With PBEsol+DMFT at 600 K with a fixed double counting, we obtain for Mn2As (P4/nmm) a minimum of the magnetic-ion character at the VBM and at the CBM (DMFT, 0 if gapless or if the gap is set by a wide band) of 0.00 %. Calculations on CuGaSnSe4 (I-4) with r²SCAN yield a cell volume per atom of 25 Å³/atom. With r2SCAN+U, we obtain for CaFeF5 (P2_1/c) a cell volume per atom of 14 Å³/atom. As measured, it has a volume of 14.11 Å³/atom (diffraction). Calculations on Y2Ir6B (Fm-3m) with r²SCAN yield a cell volume per atom of 15 Å³/atom. With r2SCAN, Reuss's bound at 300 K, we obtain for rhenium dinitride (ReN2) (P2_1/c) a Reuss bulk modulus KR at 300 K (r2SCAN) of 392.7 GPa. Calculations on the (100) facet of BaSbF5 (Pbcm) with r²SCAN yield an E_surf of 0.3 J m-2. Calculations on the (10-1) facet of Ti3SnO8 (P2) with r²SCAN yield an E_surf of 1.4 J m-2. Calculations on KAs (P2_12_12_1) with r²SCAN yield a cell volume per atom of 31 Å³/atom. As measured, it has a volume of 34.11 Å³/atom (diffraction). Calculations on olivine MnFeSiO4 with r2SCAN+U+rVV10 yield a density of 4.31 g/cm³ and a ΔE vs. competing phases of 7 meV per atom. When it is measured, the density is 4.1 g/cm³ (olivine, printed as specific gravity). Calculations on the (312) facet of Nb4FeP (I422) with r²SCAN yield an E_surf of 2.5 J m-2. Calculations on the (100) facet of KGa3 (I-4m2) with r²SCAN yield an E_surf of 0.6 J m-2. Calculations on spinel LiTi2O4 (Fd-3m) with r²SCAN (remark: the magnetic order is undecided) yield a max. atomic moment of 0.20 μ_B, a magnetization of 0.09 T, a spin polarization ratio at the Fermi energy (absolute value) of 23 % and a lowest energy among non-FM spin configurations, referenced to FM of 4 meV per magnetic atom. Calculations on Cd5Se4S (P3m1) with r2SCAN+rVV10 yield a ΔHf of -0.7 eV atom⁻¹. With r²SCAN, we obtain for CaMg2Ni9 (R-3m) a cell volume per atom of 13 Å³/atom. Calculations on the (210) facet of CaCuBi (F-43m) with r²SCAN yield an E_surf of 0.8 J m-2. With r²SCAN, we obtain for TiPN3 (C2/c) (no spin) a ΔHf of -1.1 eV atom⁻¹.